Simulation summary

Compound  Space group  Method  Remark  Result  experimental value
wurtzite-stannite copper zinc tin sulphide  -  r2SCAN  -  V/N 19.8 Å3/atom  Cu2ZnSnS4 (I-4): volume 20.02 Å³/atom (293 K, diffraction)
wurtzite aluminium nitride  P63mc  HSE06  -  V/N 10.4 Å3/atom  volume 10.43 Å³/atom (diffraction)
La5RuPb2  Pbam  r2SCAN+rVV10  -  bulk elastic modulus 50 GPa  -
B4 Ce2 Ir3 Ru3  P2/m  r2SCAN  the magnetic order is undecided  net magnetic moment μ 0.13 μB/atom  -